- PbCO3 (lead carbonate) in Pnma, No. 62: SCAN computed band gap 3.4 eV [lab value: band gap = 4.4 eV]
- SnTiMg2O6 in R3, No. 146: PBE computed smallest direct gap 3.266 eV
- tetragonal silver(I) iodide: r2SCAN+D3(BJ) (remark: without LO-TO splitting) highest Γ-point phonon frequency 122 cm^-1 [lab value: AgI (P63mc): highest zone-centre phonon = 112 cm⁻¹ (nanostructure, Raman scattering)]
- Cu3AgNi2 in Pm, No. 6: LAK (remark: doubtful: it includes the strain energy of another functional's geometry) formation energy 0.2 eV atom⁻¹
- MgNb3 in Pm-3n, +2% biaxial strain in the (001) plane: LDA average DOS within approximately ±0.2 eV of the Fermi level 1.292 states/eV per atom, ΔE vs. the undeformed cell 3.236 meV/atom, half-trace of the in-plane stress tensor (compression negative) 2.986 GPa
- vacancy-ordered double perovskite cesium hexachlorotungstate(IV) in Fm-3m, No. 225: PBEsol average DOS within approximately ±0.2 eV of the Fermi level 1.295 states/eV per atom
- In4Se3S in P3m1, No. 156: PBE+D3(BJ) lattice parameter a 3.995 Å, unit cell dimension c 16.61 Å, volumetric mass density 5.266 g cm⁻³, ⟨dNN⟩ 2.629 Å
- ZrN (zirconium mononitride) in P63/mmc, No. 194: PET-OMat-S (machine-learned potential) V/N 13 Å³/atom [lab value: ZrN (Fm-3m): volume = 11.99 Å³/atom (diffraction)]
- Zn5MgO6 in R3, No. 146: optB88-vdW computed band gap 1.3 eV
- Fe4AsP in P4mm, No. 99: SCAN (remark: doubtful: it includes the strain energy of another functional's geometry) formation energy -0.2 eV atom⁻¹
- CrWTaAsP2 in Cm, No. 8: LDA mean Cr-site bond distance (CN = 6) 2.383 Å
- PbSnS2 in P4/nmm, No. 129, lattice fixed to that of SnPbSe2: PBEsol (remark: without LO-TO splitting) highest Γ-point phonon frequency 252 cm^-1
- AlAuTeSe in P4/nmm, No. 129, (001) biaxial strain, ε = -1.5%: revPBE average DOS within approximately ±0.2 eV of the Fermi level 0.219 states/eV per atom
- wurtzite gallium(III) nitride: GW (G0W0 from PBEsol) computed band gap 2.8 eV [lab value: band gap = 3.4 eV (wurtzite, optical)]
- Cu2O in Pn-3m, +2% uniaxial strain along [110]: LDA hole effective mass (harmonic mean over directions) 0.319 mₑ, ΔE vs. the undeformed cell -0.858 meV/atom, σ (uniaxial, tension positive) -0.629 GPa [lab value: unstrained Cu2O (cuprite, Pn-3m): hole mass = 0.58 m_e]
- Zr2Ge2TeO in P4mm, No. 99: PBE (remark: without LO-TO splitting) highest Γ-point phonon frequency 320 cm^-1
- MnSe (manganese(II) selenide) in Fm-3m, No. 225: LDA mean Fermi speed 5.398 10⁵ m/s, degree of spin polarisation around EF -34.09 %, largest local magnetic moment (spin contribution) 3.622 μ_B
- Sn2CdTe3 in P-3m1, No. 164: PBE V/N 31 Å³/atom
- CrAgSeTe in R3m, No. 160: PBE largest local magnetic moment (spin contribution) 2.768 μ_B
- D022 zirconium trialuminide in I4/mmm, No. 139: SCAN (remark: doubtful) mean Fermi speed 6.325 10⁵ m/s
- Ni2CoGeSi2 in Pm, No. 6: PET-OMat-S (machine-learned potential) formation energy -0.4 eV atom⁻¹
- 3R-tungsten disulphide in R3m, No. 160: SevenNet-l3i5+D3(BJ) (machine-learned potential) V/N 17 Å³/atom [lab value: volume = 17.74 Å³/atom (diffraction)]
- SnO, sheet: TPSS electron affinity (EA) 2.7 eV
- CuC2N2S2 in P-1, No. 2: PBE+D3(BJ) formation energy 0.2 eV atom⁻¹